Sc6NiTe2 (P-62m): theory against experiment

Lattice constant c: calculated: PBEsol 3.683 Å | measured: 3.764 Å (polycrystal, 295 K, powder X-ray diffraction)
Lattice constant a: calculated: PBEsol 7.685 Å | measured: 7.741 Å (polycrystal, 295 K, powder X-ray diffraction)
Band gap: calculated: PBE 0.00 eV; r²SCAN 0.00 eV; r2SCAN+rVV10 0.00 eV; SCAN 0.00 eV; revPBE 0.00 eV; PBEsol 0.00 eV; LDA 0.00 eV; LAK 0.00 eV | measured: 0 eV (a metal, no gap)